{"formula": "Ni3Sn", "sg": "#139", "xc": "r2SCAN", "ρ_calc [g/cm³]": 9.738, "average nearest-neighbor distance [Å]": 2.585, "unit cell dimension a [Å]": 3.726, "c-axis lattice parameter [Å]": 14.48, "Sn-site bond length averaged over the 12 nearest neighbours [Å]": 2.610}
{"formula": "C5H4N2O3S2", "sg": "P-1", "case": "at 1.5 GPa", "xc": "optB88-vdW", "calculated E_g [eV]": 2.0}
{"formula": "Co6BaAs2", "sg": "#123", "case": "under biaxial strain of +0.8% in the (001) plane", "xc": "PBEsol", "unit cell dimension a [Å]": 3.719, "c-axis lattice parameter [Å]": 9.698, "ρ_calc [g/cm³]": 7.935, "average nearest-neighbor distance [Å]": 2.440, "d_min(As–first shell) [Å]": 2.312, "first-shell As bond distance (max.) [Å]": 2.312}
{"formula": "Pd3RhFe4", "sg": "#123", "xc": "r2SCAN", "ρ_calc [g/cm³]": 9.777, "average nearest-neighbor distance [Å]": 2.640, "unit cell dimension a [Å]": 2.763, "c-axis lattice parameter [Å]": 14.36, "Rh-site bond length averaged over the 12 nearest neighbours [Å]": 2.647}
{"formula": "Sn2Ti6As", "sg": "#189", "xc": "PET-MAD-S 1.6 (machine-learned potential)", "G_VRH [GPa]": 38.54, "E_Hill [GPa]": 103.9, "elastic tensor component C11 [GPa]": 174.0, "elastic tensor component C12 [GPa]": 77.71, "elastic tensor component C13 [GPa]": 105.0, "elastic tensor component C33 [GPa]": 116.6}
{"formula": "Fe5Si", "sg": "#12", "case": "NSP calculation", "xc": "LDA", "V/N [Å3/atom]": 10}
{"formula": "V2OH2F2", "sg": "#15", "case": "+2.4% [010]/[001] shear strain", "xc": "r2SCAN+rVV10", "calculated E_g [eV]": 1.1}
{"formula": "PbCdAu2S3Te", "sg": "#8", "xc": "r2SCAN", "remark": "doubtful: the cell's symmetry or starting geometry may have kept it from a lower structure", "E_form [eV atom⁻¹]": -0.2}
{"formula": "KYS2", "sg": "R-3m", "xc": "PBEsol", "electron effective mass m* [m₀]": 0.54}
{"formula": "SnPbGe2", "sg": "Cc", "xc": "PBEsol", "N(E) within ~0.4 eV of E_F [states/eV per atom]": 0.149, "E − E(Pmc21 ordering) [meV per atom]": 1.647}
{"formula": "HfSrP2O8", "sg": "#147", "xc": "MACE-MPA-0 (machine-learned potential)", "E_form [eV atom⁻¹]": -3.0}
{"formula": "Ta2SrO6", "sg": "#162", "case": "under biaxial strain of -1.2% in the (10-10) plane", "xc": "PBEsol", "V/N [Å3/atom]": 14, "experiment": "unstrained Ta2SrO6 (Pnma): volume = 13.12 Å³/atom (diffraction)"}
{"formula": "NaRhS2", "sg": "R-3m", "xc": "r2SCAN", "E_form [eV atom⁻¹]": -0.9}
{"formula": "scheelite-type VYO4", "sg": "#88", "case": "-1.5% uniaxial strain parallel to [001]", "xc": "optB88-vdW", "calculated E_g [eV]": 2.8, "experiment": "unstrained VYO4 (zircon, I41/amd): band gap = 3.8 eV (single crystal, optical absorption and reflectance)"}
{"formula": "HgZnSSe", "sg": "#156", "case": "constrained to the CdHgSSe lattice", "xc": "PBEsol", "remark": "without LO-TO splitting", "highest phonon wavenumber at q = 0 (without LO–TO splitting) [cm⁻¹]": 241}
{"formula": "Ni2HfSi2", "sg": "#139", "case": "-0.75% uniaxial strain parallel to [100]", "xc": "PET-OMat-S (machine-learned potential)", "ΔE vs. the undeformed cell [meV per atom]": 0.323, "σ_uniaxial (tensile > 0) [GPa]": -1.038}
{"formula": "Ga5Ru2Ba", "sg": "#71", "case": "under biaxial strain of +1% in the (001) plane", "xc": "MACE-MPA-0 (machine-learned potential)", "ΔE vs. the undeformed cell [meV per atom]": 1.388, "mean in-plane normal stress in the tension-positive convention [GPa]": 1.075}
{"formula": "PdTa", "sg": "#129", "case": "-1% uniaxial strain parallel to [100]", "xc": "PBEsol", "V/N [Å3/atom]": 16}
{"formula": "Be2SrNa2F8", "sg": "#166", "xc": "SevenNet-0+D3(BJ) (machine-learned potential)", "E_form [eV atom⁻¹]": -3.3}
{"formula": "Sn2ZnN", "sg": "P63/mmc", "xc": "MS0", "calculated E_g [eV]": 0.0}
{"formula": "Sn4CuLiZrHf", "sg": "#25", "xc": "r2SCAN", "V/N [Å3/atom]": 20}
{"formula": "Zn2PdY3", "sg": "#123", "case": "uniaxially strained by +2.4% along [001], zero transverse strain", "xc": "LDA", "N(E) within ~0.2 eV of E_F [states/eV per atom]": 0.734}
{"formula": "Mo5Ti2", "sg": "#139", "xc": "HSE12s", "calculated E_g [eV]": 0.0}
{"formula": "ScCrFe2C", "sg": "P4/mmm", "xc": "PBEsol+SOC", "N(E) within ~0.2 eV of E_F [states/eV per atom]": 0.998, "maximum local spin moment [μ_B]": 1.356, "largest magnitude of the atomic orbital moment μ_L [μ_B]": 0.021}